DFT results

[rVV10] V5CuFe4 (P4/mmm): formation energy = -0.06 eV per atom
[HSE06+BSE] SrGeH6 (Fm-3m): binding energy of the lowest direct exciton = 0.821 eV
[HSE06 hybrid DFT] HgSnBi2 (I-42d): density of states within about 0.2 eV of the Fermi level = 0.079 states/eV per atom
[HSE03] ZrSe3 (P21/m), +3% biaxial strain in the (001) plane, other dimensions held: computed band gap = 1.20 eV [lab value: unstrained ZrSe3 (ZrSe3 type, P21/m): optical gap 1.25 eV]
[HSE06 hybrid DFT] TaSi3C4 (Amm2), pressurized to 12 GPa: density of states within about 0.2 eV of the Fermi level = 0.184 states/eV per atom
[PET-OMat-S (machine-learned potential)] Mn6Pd5Ni (Immm) (remark: not the ground state): volume = 14.7 Å³ per atom
[MACE-MPA-0 (machine-learned potential)] Fe2Ni5Zn (I4/mmm) (remark: without LO-TO splitting): highest zone-center phonon frequency = 254 cm⁻¹
[HSE06 hybrid DFT] CaPtPd2 (P4/mmm): formation energy = -0.64 eV per atom
[SCAN+rVV10] NbCr3C4 (Pm-3m), -2% biaxial strain in the (001) plane: net magnetic moment = 0.79 μB per atom
[PET-OMat-S (machine-learned potential)] VMn4Mo5 (P4/mmm): formation energy = 0.06 eV per atom
[GGA-PBEsol] SrHfO3 (R-3c): computed smallest direct gap = 4.130 eV [lab value: SrHfO3 (Pnma): band gap 6.1 eV (film, spectroscopic ellipsometry)]
[GGA-PBEsol] Ag2Cu4Pt (Imm2), uniaxially strained by +1.2% along [100]: volume = 13.5 Å³ per atom
[N12] zinc-blende SrO: shear modulus (Hill average) = 16.16 GPa, Young's modulus (Hill average) = 44.82 GPa, energy relative to the rocksalt structure = 149.8 meV/atom, transverse speed of sound in a polycrystal = 2.000 km/s, elastic Debye temperature = 242.8 K [lab value: SrO (cubic, Fm-3m): shear modulus 59 GPa (293 K, polycrystal average from single-crystal data), Young's modulus 143 GPa (polycrystal, 293 K, isotropic average from single-crystal data); SrO (rock salt, Fm-3m): transverse speed of sound 3.43 km/s (polycrystal), Debye temperature 446 K (calorimetric, from very high temperature heat capacity)]
[vdW-DF-cx] ordered HfS1.2Te0.8 (P3m1): density of states within about 0.4 eV of the Fermi level = 0.258 states/eV per atom
[r2SCAN meta-GGA] cotunnite HfO2 (Pnma), +3% biaxial strain in the (001) plane: mean in-plane stress, positive in tension = 11.69 GPa
[rev-vdW-DF2] Sb2B2N3P (R3m): computed band gap = 0.00 eV
[PET-OMat-S (machine-learned potential)] Ca2PdIrIn (Pmmm): volume = 23.0 Å³ per atom
[GGA-PBEsol] δ-K3AlF6, ε_biax = +2% in the (001) plane: energy relative to the unstrained cell = 3.056 meV/atom, mean in-plane stress, positive in tension = 1.903 GPa
[r2SCAN meta-GGA] Zr2CrAu (P4/mmm): density = 9.798 g/cm³, mean distance to the nearest neighbour = 2.834 Å, lattice constant a = 3.316 Å, lattice constant c = 6.649 Å, mean distance from the Cr site to its 8 nearest neighbours = 2.790 Å
[GGA-PBEsol] Ir8Ge (I4/mmm): density of states within about 0.2 eV of the Fermi level = 1.156 states/eV per atom
[GGA-PBEsol] Ca2CoPt3 (R-3m) (remark: not the ground state; without LO-TO splitting): highest zone-center phonon frequency = 244 cm⁻¹
[optB88-vdW] Hf2IrAl5 (C2/m), on the lattice of Ti2IrAl5: density of states within about 0.2 eV of the Fermi level = 0.418 states/eV per atom
[HSE06 hybrid DFT] PbHfSiO5 (C2/c): mean distance from the Pb site to its 5 nearest neighbours = 2.575 Å
[sX-LDA] RbVCl6 (C2/m) (remark: doubtful): hole mass (harmonic mean over directions) = 1.575 m_e